{"compound": "lanthanum yttrium oxide (LaYO3)", "space_group": "P6/mmm", "system": "N replacing O, substitution level 1/18", "method": "LDA", "net spin moment of the cell [μB]": 1}
{"compound": "zircon-type scandium vanadate", "space_group": "I4_1/amd", "method": "PBEsol0", "calculated widest gap near the Fermi level [eV]": 5.021, "calculated gap between filled and empty levels [eV]": 5.021, "lab value": "optical gap 3.49 eV (77 K, lowest band of the luminescence excitation spectrum)"}
{"compound": "Bi2InSe4I", "space_group": "C2/m", "system": "neutral Kr interstitial, 24-atom cell, from the pure elements", "method": "SCAN+rVV10", "remark": "doubtful: it includes the strain energy of another functional's geometry", "formation energy [eV]": 1.77}
{"compound": "Sc2ZrAlC", "space_group": "P4/mmm", "system": "B replacing C, substitution level 1/6", "method": "PBEsol", "substitution energy [eV]": 1.38}
{"compound": "Cs8SeCl5Br2", "space_group": "P2/m", "system": "far pair", "method": "r²SCAN", "net spin moment of the cell [μB]": 2, "largest spin moment on one atom [μB]": 0.872, "interaction energy of the pair (negative for attraction) [eV]": 0.005}
{"compound": "YCu4Ga6", "space_group": "P-6m2", "method": "LDA", "density of states within about 0.4 eV of the Fermi level [states/eV per atom]": 0.303}
{"compound": "BaIr2", "space_group": "P4_332", "system": "neutral Ir vacancy defect, supercell size: 24 atoms, chemical potential limit: Ir-rich", "method": "PBEsol", "formation energy [eV]": 2.40}
{"compound": "MnO2", "space_group": "Fd-3m", "system": "(001) surface, 4.0 Å film", "method": "vdW-DF2", "remark": "not the ground state", "largest spin moment on one atom [μB]": 2.624}